| compound | space group | system | method | calculated band gap [eV] | experimental value |
|---|---|---|---|---|---|
| Hg2GeSe4 | I-4 | - | r²SCANh | 1.3 | band gap 1.17 eV (powder, UV-vis diffuse reflectance) |
| BaSrY4O8 | Pmc21 | - | HSE06 | 5.0 | - |
| Y3RuO7 | C2221 | - | HSE06 | 2.3 | - |
| CaTeO4 | Pbcn | - | HSE06 | 4.5 | - |
| Gd3CuO6 | R-3 | - | r²SCAN+U | 1.1 | - |
| TiSnO4 | P-421m | - | HSE06 | 3.5 | - |
| BiRhTe | P213 | start: r²SCAN | GW (G₀W₀@r²SCAN) | 0.6 | - |
| Li2RhGa | F-43m | - | r2SCAN | 0.0 | - |